Calculations on RaSrCaFeS6 in F-43m (spins ferromagnetic) with DFT-PBEsol yield a net magnetization of 0.29 μB/atom.

Calculations on Ta2RuCo in P4/mmm (at 12 GPa) with DFT (LDA) yield a net magnetization of 0.00 μB/atom.

With rMS-RPBEl, we obtain for Ag1 Sm1 Te2 in R$\bar{3}$m, no. 166 a net magnetization of 1.27 μB/atom.

Calculations on CoGa2O6 in Pnnm (spins alternating (001) planes) with optB88-vdW yield a net magnetization of 0.00 μB/atom.

Calculations on B2 Cr1 Ga1 O6 in R$\bar{3}$, no. 148 (↑↑↓ spin order) with DFT (LDA) yield a net magnetization of 0.10 μB/atom.

Calculations on Mn1 Sb4 Se8 in R$\bar{3}$m, no. 166 with TASK yield a net magnetization of 0.33 μB/atom.

With DFT-PBEsol, we obtain for NaFeF$_{3}$ (sodium iron trifluoride) in Cmcm, no. 63 a net magnetization of 0.80 μB/atom.

Calculations on Bi3 Ir1 Mn1 in Cmmm, no. 65 with DFT (LDA) yield a net magnetization of 0.76 μB/atom.

With DFT-HSE06, we obtain for Co2 Pd1 Pt1 in P4/mmm, no. 123 a net magnetization of 1.23 μB/atom.

With DFT-PBEsol, we obtain for Mn2CuSnS4 in I-42m (same cell size and shape as Mn2AgSnS4) a net magnetization of 0.00 μB/atom.

Calculations on B2 TiAu with DFT (LDA) (remark: doubtful) yield a net magnetization of 0.00 μB/atom.

Calculations on MgCu2-type ZrFe$_{2}$ with WC yield a net magnetization of 1.04 μB/atom. In the lab, it shows a saturation moment per atom of 1.07 μB (C15, 4.2 K).

With DFT-r2SCAN, we obtain for Mn3 O8 Se1 in P2, no. 3 (remark: not the ground state) a net magnetization of 0.75 μB/atom.

Calculations on As1 Te1 U1 in P4/nmm, no. 129 (ε$_{biax}$ = +1.5% in the (001) plane) with AM05 yield a net magnetization of 0.70 μB/atom. Experimentally, unstrained As1 Te1 U1 (I4/mmm) has a saturation moment per atom of 0.43 μB (magnetization).

Calculations on Al1 B2 V2 in Cmmm, no. 65 with DFT (LDA) yield a net magnetization of 0.10 μB/atom.

With HSE06+D3(BJ), we obtain for VSeS in Pm (spins alternating (001) planes) a net magnetization of 0.02 μB/atom.

With TM, we obtain for L21 MnCo$_{2}$Si (ε$_{biax}$ = -2.4% in the (001) plane) a net magnetization of 1.25 μB/atom. Measurements on unstrained MnCo2Si (L2_1 full Heusler, Fm-3m) find a saturation moment per atom of 1.268 μB (4 K, neutron diffraction).

With DFT-r2SCAN, we obtain for Fe6 Ga1 Tl1 in P4/mmm, no. 123 (biaxially strained by +1.5% in the (001) plane, cell otherwise fixed) a net magnetization of 1.95 μB/atom.

With PBEsol+SOC, we obtain for Cr1 O6 Sr2 Ta1 in P4/mbm, no. 127 (AFM, alternating (100) planes) a net magnetization of 0.00 μB/atom.

With BEEF-vdW, we obtain for Te4 Ti3 in C2/m, no. 12 (in the unit cell of Ga$_{3}$Te$_{4}$) a net magnetization of 0.57 μB/atom.

Calculations on ordered HgMnSe$_{0.5}$Te$_{1.5}$ in P3m1, no. 156 with DFT-HSE06 yield a net magnetization of 1.25 μB/atom.

With DFT-HSE06, we obtain for K1 Np2 Te6 in Immm, no. 71 (ε$_{biax}$ = +3% in the (001) plane) (remark: doubtful: the k-points may have missed a band edge, or a crossing of bands) a net magnetization of 0.78 μB/atom.

With OFR2, we obtain for Mn3Si in Pm-3n (on the lattice of Mo3Si) a net magnetization of 2.52 μB/atom.

With HISS, we obtain for HfZr3Co4Pt4In4 in P-43m (spins up-up-down-down) a net magnetization of 0.00 μB/atom.